Computed values

Within HISS, RuB2 (Pmmn) (-0.5% biaxial strain in the (100) plane) is found to have a theoretical VBM–CBM gap of 0.00 eV. Experiment gives unstrained RuB2 (orthorhombic layered, puckered boron honeycomb, Pmmn) a band gap of 0 eV (metallic, no gap).
Within MS-PBEl, Hf3Ir2Cu (P4/mmm) is found to have a mean density of states in a window of roughly ±0.2 eV centred on EF of 0.629 states/eV per atom.
LuLaSi2O7 (C2) (cell parameters taken from YLuSi2O7) was studied in HSE06, where its theoretical lowest direct bandgap equals 6.759 eV.
Within r²SCAN, GaAsSSe3 (P1) is found to have a V/N of 27.0 Å3/atom.
CrRb2F5 (P4/mmm) (biaxially strained by +1.5% in the (001) plane) was studied in r2SCAN+rVV10, where its highest spin moment of any atom equals 2.525 Bohr magnetons.
LaMoN3 (Cmcm) was studied in r²SCAN (remark: doubtful), where its mh* (harmonic average over directions) equals 1.308 m_e.
Al3In3Sb2As4 (P3m1) (at 2 GPa) was studied in GGA-PBEsol, where its lowest zone-center optical phonon frequency (negative if imaginary) equals 27.78 cm-1.
CsKSe (P42/mmc) was studied in HSE06, where its E_f equals -1.15 eV per atom.
Cs2Pd2PtSe4 (Fmmm) was studied in r2SCAN+D3(BJ), where its theoretical lowest direct bandgap equals 1.398 eV.
Within r²SCAN, Mn2AlB2 MAB phase (Cmmm) (-2% uniaxial strain along [100]) is found to have a cell length a of 2.811 Å, a b-axis lattice constant of 11.14 Å, a cell length c of 2.823 Å, a density of 5.951 g/cm^3, an average distance from each atom to its closest neighbor of 1.986 Å and a shortest Mn–neighbor distance in the first coordination shell of 2.093 Å. In experiments on Mn2AlB2 (Cmmm), a = 2.921, b = 11.071, c = 2.897 Å (single crystal, 296 K, single-crystal X-ray diffraction, on the paper's own axes).
Hf2Nb2CN3 (P4/mmm) was studied in SevenNet-0 (machine-learned potential), where its V/N equals 11.5 Å3/atom.
GaCuBa (P-6m2) was studied in GGA-PBEsol, where its E_f equals -0.19 eV per atom.
ordered BeSn0.5Ge0.5As2 (I-4) (biaxially strained by +1% in the (001) plane) was studied in r²SCAN, where its lowest zone-center optical phonon frequency (negative if imaginary) equals 93.25 cm-1.
AlIn2NP2 (P3m1) was studied in r²SCAN, where its theoretical VBM–CBM gap equals 0.00 eV.
Hf2Sc2O5Se2 (I4/mmm) was studied in MACE-MPA-0 (machine-learned potential), where its V/N equals 16.2 Å3/atom.
ordered Cd0.25Mg0.75Te (Pmm2) was studied in PET-OMat-S (machine-learned potential) (remark: without LO-TO splitting), where its highest-frequency Γ mode without LO–TO splitting equals 265 cm-1.